Computed values

C49 zirconium disilicide by DFT (PBEsol) -> unit cell dimension a 3.674 Å, unit cell dimension b 14.57 Å, c-axis length 3.657 Å, density 5.003 g/cc, average nearest-neighbor distance ⟨dNN⟩ 2.566 Å, min. internuclear distance 2.411 Å [lab value: a = 3.698, b = 14.761, c = 3.665 Å (X-ray powder diffraction, on the paper's own axes), density = 4880 kg/m³, or 4.88 g/cm³ (orthorhombic)]
Ti2CuAl (P3m1, #156), neutral vacancy on the aluminum sublattice (next to 6 Al, 3 Cu and 3 Ti), vs. pure elements, 32 atoms/cell by DFT (PBEsol) -> defect formation energy 2.34 eV
Mg5VO6 (C2/m), (010) surface, 4.5 Å film by LDA+U+SOC -> net magnetization 0.18 Bohr magnetons per atom
CsRb2Au3As2 (R-3m, #166) by PET-OMat-S (machine-learned potential) -> bulk modulus K 17 GPa
CuAlSnSe4 (I-4, #82), sulfur incorporated on the selenium sublattice, site fraction 1/20 by HSE06 hybrid DFT -> computed widest DOS gap near the Fermi level EF 1.802 eV, computed energy of the lowest unoccupied state relative to the highest occupied state 1.802 eV [lab value: undoped CuAlSnSe4 (tetragonal): band gap = 1.9 eV]
FeSi2 (Cmce), Pd substituting for Si (site 2 of 2), 1 in 16 by HSE06 hybrid DFT -> energy of substitution 2.40 eV
trivanadium tetrasulfide (C2/m, #12), (110) surface, film thickness 12.2 Å by DFT-LDA (remark: not the ground state) -> net magnetization 0.30 Bohr magnetons per atom
SrSiV2O8 (P-3, #147) by HSE06 hybrid DFT -> E_f -2.70 eV per atom